compound  symmetry  system  theory  remark  result  experiment
orthorhombic zirconium telluride (ZrTe2)  Cmce  -  DFT (LDA)  -  density of states within about 0.4 eV of the Fermi level 0.323 states/eV per atom  -
hexagonal magnesium tungsten boride (Mg2WB6)  P6/mmm  biaxially strained by +1% in the (0001) plane  DFT-PBEsol  -  strain normal to the (0001) plane -0.248 %  -
ZrPtS3Se  -  sheet  DFT (LDA)  -  calculated smallest direct gap 1.234 eV  -
alpha-quartz SiO2  P3221  +2% biaxial strain in the (0001) plane, other dimensions held  non-SCC DFTB (tight binding)  -  energy relative to the unstrained cell 2.242 meV/atom; mean in-plane stress, positive in tension 1.409 GPa  -
orthorhombic OS3Ti2  Amm2  -0.8% [010] uniaxial strain  DFT (LDA)  -  density of states at the Fermi level 0.071 states/eV per atom; uniaxial stress, positive in tension -1.771 GPa  -
Ga3PAs2  P3m1  -  DFT-r2SCAN  -  energy of formation -0.47 eV per atom  -
defect chalcopyrite CdIn2Se4  I-4  -  PBE+D3(BJ)  -  energy of formation -0.55 eV per atom  -
TiVCN  P3m1  -  DFT-PBE  -  volume 9.6 Å³ per atom  -
rhombohedral barium aluminum zirconium oxide (BaAl2ZrO6)  R32  pressurized to 4.5 GPa  DFT-PBEsol  -  change in volume -2.427 %  -
monoclinic As5Ga8P3  P2  -2.25% [100] uniaxial strain  HSE06@PBE  -  calculated smallest direct gap 1.725 eV  -
A15 GeTa3  -  -  optB88-vdW  -  density of states within about 0.2 eV of the Fermi level 1.138 states/eV per atom  -
hexagonal Ga2SeTe  P-6m2  -  SevenNet-0+D3(BJ) (machine-learned potential)  without LO-TO splitting  top optical phonon 280 cm⁻¹  -
TiWO5  Pm  on the lattice of HfWO5  DFT-r2SCAN  -  calculated band gap 1.06 eV  -
monoclinic hafnium zirconium nitride (HfZrN2)  Cm  -  SevenNet-l3i5 (machine-learned potential)  -  energy of formation -1.76 eV per atom  -
tetragonal intermetallic LuV4Fe4Al4  I4/mmm  -  DFT-PBE  -  largest spin moment on one atom 1.480 μB  -
SSeZr  -  2D form, keeping the PtSSe lattice  HSE06@PBE  -  electron affinity 4.81 eV  -
rock salt AsTb  -  -  DFT-r2SCAN  doubtful: the cell isn't fully relaxed  calculated band gap 0.00 eV  -
trigonal AsBr9Cs3Sb  P3m1  -  TPSS  -  hole mass (harmonic mean over directions) 1.476 m_e  -
hexagonal Ba2CsI2P  P-6m2  +1.12% [0001]/[11-20] shear strain  GW (G0W0@PBEsol)  -  calculated smallest direct gap 2.209 eV  -
monoclinic Cr4GeO8  C2/m  -  PBE+U  -  largest spin moment on one atom 2.980 μB  -
MnZnTe2  P-4m2  -  DFT-PBEsol  -  energy of formation -0.17 eV per atom  -
zinc blende NW  -  -  DFT-PBE  doubtful: it includes the strain energy of another functional's geometry  energy relative to the WC type structure 281.8 meV/atom  -
orthorhombic lanthanum yttrium aluminum oxide (LaYAl2O6)  Imm2  -1.5% [001] uniaxial strain  DFT-PBEsol  -  lattice constant a 5.295 Å; lattice constant b 7.509 Å; lattice constant c 5.231 Å; density 6.032 g/cm³; mean distance to the nearest neighbour 1.971 Å; shortest distance from Al to its first shell of neighbours 1.882 Å  -
cubic intermetallic VFeBi  F-43m  -  SCAN  -  energy of formation 0.17 eV per atom  -
tetragonal thallium gallium telluride (TlGaTe2)  I4/mcm  -4.5% [001] uniaxial strain  DFT-r2SCAN  -  calculated band gap 0.68 eV  unstrained TlGaTe2 (I4/mcm): band gap 0.84 eV (thermal gap from electrical transport)
hexagonal intermetallic Au3Sn  P-6m2  -  LAK  doubtful: it includes the strain energy of another functional's geometry  energy of formation 0.28 eV per atom  -
monoclinic lithium iron aluminum oxide (Li2FeAlO4)  Pc  -  PBE+U  -  energy of formation -2.51 eV per atom  -
orthorhombic zirconium titanium tantalum silicide (ZrTiTa2Si2)  Amm2  pressurized to 3 GPa  DFT-r2SCAN  -  longest distance from Si to its first shell of neighbours 2.949 Å; change in volume -1.929 %  -
Sr2ZnN2  I4/mmm  +2% biaxial strain in the (001) plane  optB88-vdW  without LO-TO splitting  top optical phonon 648 cm⁻¹  -
rhombohedral intermetallic MnCoNi6  R-3m  -  PET-OMat-S (machine-learned potential)  without LO-TO splitting  top optical phonon 255 cm⁻¹  -
tetragonal HfO8Si2Zr  I-4  -  DFT-PBE  -  density 6.274 g/cm³; mean distance to the nearest neighbour 1.746 Å; lattice constant a 4.763 Å; lattice constant c 10.59 Å; mean distance from the Si site to its 4 nearest neighbours 1.666 Å  -
Hf4CN2  I-4m2  -2.25% uniaxial strain along [110]  WC  -  density of states within about 0.2 eV of the Fermi level 0.545 states/eV per atom  -